{"compound": "ordered SnGe2Ta0.5Nb1.5Sb", "space_group": "I4mm, #107", "method": "SevenNet-l3i5 (machine-learned potential)", "cell volume per atom [Å³ per atom]": 19.1}
{"compound": "hcp cobalt", "method": "LDA", "electronic density of states near the Fermi level (within about 0.2 eV) [states/eV per atom]": 0.890, "electron spin polarization in an energy window around E_F [%]": -47.35, "largest local spin magnetic moment μ_spin [μ_B]": 1.563, "lab value": "ordered moment 1.71 μB (powder, for Co)"}
{"compound": "ZnSnO2", "space_group": "I4mm", "method": "HSE06@PBE", "calculated bandgap [eV]": 2.05}
{"compound": "HgBe3S2Se2", "space_group": "Pmm2, #25", "system": "-2% biaxial strain in the (010) plane", "method": "PBEsol", "electron effective mass [m_0]": 0.27}